* WO3 (P6322): r²SCAN average volume per atom 12 Å^3/atom [expt.: WO3 (P21/c): volume 13.24 Å³/atom (diffraction)]
* tetragonal strontium hafnium titanium oxide (Sr₃HfTiO₇) (I4mm), (110) biaxial strain, ε = +0.75%: SevenNet-0 (machine-learned potential) average volume per atom 14 Å^3/atom
* trigonal Ga₄P₂AsSb (P3m1), (0001) biaxial strain, ε = -1.5%: SevenNet-l3i5 (machine-learned potential) average volume per atom 23 Å^3/atom
* tetragonal Ta-Ni-Al compound TaNi₄Al₅ (P4/mmm): MACE-MPA-0 (machine-learned potential) average volume per atom 13 Å^3/atom
* tetragonal Rh-Sn compound RhSn₂ (I4/mcm), (110) biaxial strain, ε = -1%: MACE-MPA-0 (machine-learned potential) average volume per atom 20 Å^3/atom [expt.: unstrained RhSn2 (I4/mcm): volume 19.37 Å³/atom (diffraction)]
* tetragonal calcium indium gallium nitride (Ca₂InGaN₂) (P4mm): SevenNet-0 (machine-learned potential) average volume per atom 18 Å^3/atom
* Ti4InGaC2 (R-3m): PET-MAD-S 1.6 (machine-learned potential) average volume per atom 14 Å^3/atom
* Ba2AgAuIn (Imm2): PET-MAD-S 1.6 (machine-learned potential) average volume per atom 31 Å^3/atom
* monoclinic silver mercury indium telluride (AgHgInTe₃) (Cc): GGA-PBEsol average volume per atom 34 Å^3/atom
* Cu3AgCd2Si2O4Te4 (C2): r²SCAN average volume per atom 23 Å^3/atom
* orthorhombic magnesium hafnium nitride (MgHf₄N₅) (Immm): HISS average volume per atom 11 Å^3/atom
* ScZr2Au3Al3 (Amm2), +1% biaxial strain in the (001) plane: r²SCAN average volume per atom 19 Å^3/atom
* orthorhombic lead niobium sulfide (PbNb₆S₁₆) (Amm2), at 1 gigapascals: r²SCAN average volume per atom 23 Å^3/atom
* monoclinic ordered PtSi₀.₂₅Ge₀.₇₅ (Pm), (100) biaxial strain, ε = +1%: GGA-PBEsol average volume per atom 16 Å^3/atom
* tetragonal Sr-Pt-Au-Sn compound Sr₂Pt₃AuSn₄ (P-4m2): r²SCAN average volume per atom 24 Å^3/atom
* Ba2RuPbS6 (P4/mmm), at 2 GPa: GGA-PBEsol average volume per atom 24 Å^3/atom